First-principles data

rev-vdW-DF2 gives Te_Se (site 3 of 3) in Sb₄Se₃ [R3̄m] (16.7% Te) a density of states within about 0.4 eV of the Fermi level of 0.134 states/eV per atom.

HISS predicts that the (100) Pu₂Ni₂Sn surface [P4/mbm] (3.5 Å film) (remark: not the ground state) has a work function of 2.66 eV.

DFT (r2SCAN) gives V_C (q = 0) (next to 6 Nb) in ordered Ta₀.₂₅Nb₀.₇₅C [Pm3̄m] (32-atom cell) a mean outward shift of the defect site's first shell of neighbours of 0.115 Å and a largest shift of a host atom of 0.115 Å.

DFT (PBEsol) gives I_Te in AgCuGa₂Se₂Te₂ [C2] (1 in 10) a calculated gap between filled and empty levels of 0.000 eV.

DFT (PBEsol) gives Mn substituting for Al in double perovskite Sr2AlTaO6 [Fm-3m] (1 in 4) (remark: doubtful: the cell isn't fully relaxed) a calculated widest gap near the Fermi level of 1.024 eV and a calculated gap between filled and empty levels of 0.000 eV.

HSEsol predicts that V_Ir (q = 0) (site 2 of 3) in Sc₂Ir₅B₄ [Fmmm] (33-atom cell) has a density of states within about 0.4 eV of the Fermi level of 0.268 states/eV per atom.

EAM (force field) predicts that Ti₅Cu₃ [Im3̄m] has a volume of 15.6 Å³/atom.

r²SCAN+D3(BJ)-ATM predicts that Ba6NO3F2 [C2/m] has a formation energy of -2.57 eV/atom.

SCAN predicts that V_I (q = 0) (site 2 of 2) in I [Cmcm] (32-atom cell, from the pure elements) (remark: doubtful: it includes the strain energy of another functional's geometry) has a formation energy of 0.94 eV.

DFT (PBEsol) predicts that Ta₂MoGe₂Si₄ [C2] has a density of states within about 0.2 eV of the Fermi level of 0.337 states/eV per atom.

DFT (r2SCAN) gives the (010) Zr₆FeCo₅ surface [Cmmm] (20.0 Å film) a work function of 3.96 eV.

DFT (PBEsol) gives V_Mn (q = 0) (14-fold site) in Mn₄C [Pm3̄m] (40-atom cell) (remark: doubtful: a reported test of magnetic order or of stability may not show what is said of it) a net spin moment of the cell of 0.386 μB and a largest spin moment on one atom of 3.418 μB.

DFT (r2SCAN) gives V_Zr (q = 0) in Zr₂Nb₂C₃ [R3̄m] (28-atom cell) a density of states within about 0.4 eV of the Fermi level of 0.455 states/eV per atom.

PBEsol+DMFT gives CuVO₃ [Im3̄] a largest lasting moment of a d shell in the paramagnet of 0.651 μB, a largest instantaneous moment of a d shell of 1.531 μB and a mass enhancement of the quasiparticles of 3.217.

B3PW91 gives Pt substituting for Ru in FeSi-type RuSi [P213] (1 in 16) (remark: doubtful: a hybrid seldom loses a moment, so this one has probably kept a false state from its start) a calculated widest gap near the Fermi level of 0.246 eV, a calculated gap between filled and empty levels of 0.000 eV, a net spin moment of the cell of 0.000 μB and a largest spin moment on one atom of 0.000 μB. In experiments on undoped RuSi (P213), the band gap is 0.31 eV (activated resistivity).

DFT (PBEsol) predicts that Zr₂MgTi₅Ru₄ [Imma] (far pair) has a density of states within about 0.4 eV of the Fermi level of 0.742 states/eV per atom and an interaction energy of the pair (negative for attraction) of 0.072 eV.

HISS gives YScAl₂N₄ [R3m] a calculated smallest direct gap of 2.923 eV and a hole mass (harmonic mean over directions) of 0.449 m_e.

vdW-DF3-opt1 gives the (100) Ti₂RhSi₂ surface [P4/mbm] (12.2 Å film) a work function of 4.30 eV.

hybrid DFT (HSE06) gives MnFeCo3Pd3 [C2/m] a calculated band gap of 0.00 eV.

DFT (LDA) predicts that Ge_Si in ThSi2-type YSi₂ (1 in 20) has a density of states within about 0.4 eV of the Fermi level of 0.429 states/eV per atom.

r²SCAN+D3(BJ)-ATM predicts that Geᵢ (q = 0) in KGeCl₃ [P1̄] (30-atom cell, from the pure elements) (remark: doubtful: it includes the strain energy of another functional's geometry) has a formation energy of 1.99 eV.

DFT (r2SCAN) gives ordered Zn₀.₇₅Cd₀.₂₅SnAs₁.₅Sb₀.₅ [P1] a volume of 27.6 Å³/atom.

MS-B86bl predicts that the (110) surface of InSn2Se4 [I-42d] (10.4 Å film) has a work function of 4.88 eV.

r²SCAN+SOC predicts that W_Zr in ZrTe [P6̄m2] (1 in 18) has a density of states within about 0.4 eV of the Fermi level of 0.367 states/eV per atom.